Simulation summary

BaHf4S8 (R-3m) was studied in r2SCAN+rVV10, where its volume per atom equals 26.0 Å³/atom. Within r2SCANh, BiCu16P15N32 (I-4) is found to have a net magnetization of 0.00 μ_B/atom. β′-lithium nickel phosphate was studied in r2SCAN+U, where its theoretical VBM–CBM gap equals 3.80 eV. As measured, LiNiPO4 (Pnma) has an optical gap of 5.1 eV (powder, main absorption edge in diffuse reflectance). Within r2SCAN, PdAu$_{3}$ (I4/mmm) is found to have a volume per atom of 16.8 Å³/atom. The (101) surface plane of Ho$_{2}$NiIn (Cmcm) (spin polarisation off) was studied in r2SCAN, where its surface energy σ equals 1.13 J m-2. chalcopyrite MgSnAs$_{2}$ (I$\bar{4}$2d) was studied in LDA, where its formation enthalpy equals -0.28 eV atom⁻¹. Within r2SCAN, iridium disulfide (Pnma) is found to have a formation enthalpy of -0.52 eV atom⁻¹. When it is measured, the formation enthalpy is -133 kJ/mol (298 K). Within r2SCAN, the (201) surface plane of Ta$_{7}$Nb$_{5}$ (Cmmm) (remark: on (201), with the saddle 0.57 eV below the gas) is found to have an energy barrier for dissociating gaseous H$_{2}$O on the surface (r²SCAN) of 0.00 eV. Within r2SCAN, a neutral O-site vacancy ($\mathrm{V_{O}}$) in Bi$_{3}$InO$_{6}$ (R$\bar{3}$) is found to have a ΔM$_{tot}$ per vacancy of 0.00 μ_B. Sc$_{2}$InSe$_{4}$ (Cmcm) was studied in r2SCAN, where its formation enthalpy equals -1.49 eV atom⁻¹. MnPd$_{6}$Sb (P4/mmm) was studied in r2SCAN, where its formation enthalpy equals -0.39 eV atom⁻¹. MgAs$_{4}$ (P4$_{1}$2$_{1}$2) was studied in derived from HSE06, and from the study of doping limits (r2SCAN+rVV10, against HSE06's band edges), where its energy difference between the n-type and p-type doping limits equals 2.21 eV. The (1$\bar{2}$1) surface plane of ordered AgGaTe$_{0.125}$Se$_{0.875}$S (P1) was studied in r2SCAN, where its surface energy σ equals 0.39 J m-2. Within r2SCAN+rVV10, BeO (P42/mnm) is found to have a density of 2.92 g/cm^3, an energy above the convex hull of competing phases of 18 meV per atom and a cohesion energy of 6.35 eV atom⁻¹. In experiments on it, the density is 2.69 g/cm³ (rutile, high-temperature form, above about 2050 C). In experiments on BeO (P63mc), the cohesive energy is 1183.1 kJ/mol (298.15 K, enthalpy of atomisation at 298 K). Within r2SCAN, defect chalcopyrite HgGa2S4 (I-4) is found to have an elastic shear modulus of 23 GPa and an E of 59 GPa. Within r2SCAN+rVV10, ScWOs (Imma) is found to have a net magnetization of 0.00 μ_B/atom. Within r2SCAN, ZrTaCo$_{4}$ (F$\bar{4}$3m) is found to have a density of 10.52 g/cm^3, an energy above the convex hull of competing phases of 96 meV per atom, a cohesion energy of 5.54 eV atom⁻¹ and an electronic DOS g(E$_{F}$) of 0.82 per eV per atom. Ba7Sr5Mo4N16 (P21) was studied in r2SCAN, where its volume per atom equals 20.0 Å³/atom. The (041) surface plane of CaMg$_{11}$Al (C2/m) was studied in r2SCAN, where its WF equals 3.72 eV. A neutral S-site vacancy ($\mathrm{V_{S}}$) in Cu$_{2}$HgSiSe$_{3}$S (Cm) was studied in HSE06, where its ΔM$_{tot}$ per vacancy equals 0.00 μ_B. Within r2SCAN, CoZnSb$_{2}$ (P$\bar{3}$m1) is found to have a volume per atom of 19.1 Å³/atom. Y$_{4}$BS$_{3}$ (Cmmm) was studied in r2SCAN+rVV10, where its volume per atom equals 20.8 Å³/atom. The (101) surface plane of ScNiZn (Pnma) (spin polarisation off) was studied in r2SCAN+rVV10, where its surface energy σ equals 1.77 J m-2. ullmannite-type PdSbS (P213) was studied in r2SCAN+rVV10, where its elongation of the Wulff shape equals 1, its Wulff shape flatness equals 1, its surface energy weighted by Wulff facet area fractions equals 0.733 J m-2 and its E$_{f}$ of a 5 nm nanoparticle equals -0.333 eV atom⁻¹.